Formula  Symmetry  Functional  Volume per atom [Å³ per atom]  experiment
orthorhombic silver(I) chromate  Pnma  optB86b-vdW  13.7  volume 13.99 Å³/atom (diffraction)
gamma′-trinickel aluminide  -  vdW-DF-cx  11.0  -
Tm2ZnS4  Pnma  PBE  23.4  volume 23.21 Å³/atom (diffraction)
hexagonal InGaO3  -  r2SCANh  11.4  volume 11.42 Å³/atom (diffraction)
monoclinic sodium trititanate  P21/m  MS2  12.1  volume 12.16 Å³/atom (diffraction)
orthorhombic KAg11V4O16  Pbca  PBE0  15.1  -
cubic Be3Mn4Si3O12S  P-43n  HSE06  12.3  volume 12.14 Å³/atom (diffraction)
BaMn2Sb2  I4/mmm  BEEF-vdW  28.3  -
spinel mercury chromium selenide  -  r2SCAN+rVV10  22.3  -
monoclinic InSb2S4Cl  C2/m  BEEF-vdW  26.5  volume 24.32 Å³/atom (293 K, diffraction)
hexagonal Cs2W3O9(TeO3)  P63  LDA  15.2  volume 16.03 Å³/atom (296 K, diffraction)
B2 RuAl  Pm-3m  MACE-MPA-0 (a learned potential that was trained on PBE), at its own relaxed structure and not DFT's  13.6  volume 13.39 Å³/atom (diffraction)